DFT results

| formula | symmetry | case | theory | remark | result | expt. |
|---|---|---|---|---|---|---|
| tetragonal SrLa₂Te₂F₄ | I4/mmm | - | optPBE-vdW | - | V/N 21.7 A^3/atom | - |
| orthorhombic BaZnTe₂O₇ | Ama2 | -1% (001) biaxial strain | r2SCAN+D3(BJ)+SOC | - | strain energy per atom 1.868 meV/atom; ⟨σ∥⟩ (tension positive) -2.155 GPa | - |
| trigonal Nb₂CuCS₂ | P3m1 | -1% (112̄0) biaxial strain | rev-vdW-DF2 | - | computed band gap 0.00 eV | - |
| monoclinic Ag₂Al₂STeSe₂ | C2 | -1% (001) biaxial strain | r²SCAN | - | distance from silver to the furthest atom in its first coordination sphere 2.785 angstrom; strain perpendicular to the (001) plane 1.179 % | - |
| rhombohedral YTa₃Al₈ | R3m | - | MACE-MPA-0 (machine-learned potential) | without LO-TO splitting | maximum zone-center phonon frequency (no LO-TO splitting) 498 cm⁻¹ | - |
| cubic YGa₃ | Pm3̄m | - | PBEsol | - | elastic constant C44 44.80 GPa; VRH Poisson's ratio 0.259; aggregate compressional wave velocity VP 4.499 km s⁻¹; transverse wave speed cT in a polycrystalline solid 2.566 km s⁻¹; elastic-constant Debye temperature TD 320.5 K | - |
| monoclinic Au₂S | P2₁/m | - | r2SCAN-L | - | V/N 22.3 A^3/atom | Au2S (Pn-3m): volume 21.09 Å³/atom (diffraction) |
| cubic YAlF₆ | Fm3̄m | (001)-plane biaxial strain: +3%, cell clamped out of plane | BLYP | - | strain energy per atom 20.34 meV/atom; ⟨σ∥⟩ (tension positive) 6.102 GPa | - |
| trigonal In₂Al₄P₅As | P3m1 | - | r²SCAN | - | lowest optical phonon frequency at Γ (imaginary shown as negative) 44.37 cm⁻¹; average κL at 300 K 28.05 W/(m·K); 300 K lattice thermal conductivity (LTC) transverse to the c axis 35.78 W/(m·K); average κL at 300 K (isotopically pure) 28.09 W/(m·K) | - |
| rhombohedral LaNi₂Ga | R3̄m | cell parameters taken from LaNi₂Si | PBEsol | - | product of resistivity and electron mean free path along the c direction 14.75 10⁻¹⁶ Ω m² | - |
| rhombohedral Mg₂Cd₂HgTe₅ | R3m | -3.6% (0001) biaxial strain | HSE06 | - | computed minimum direct energy gap 1.340 eV; strain energy per atom 21.02 meV/atom; ⟨σ∥⟩ (tension positive) -2.756 GPa | - |
| CsGaAsH | P3m1 | on the lattice of CsGaPH | PBEsol | - | computed band gap 1.28 eV | - |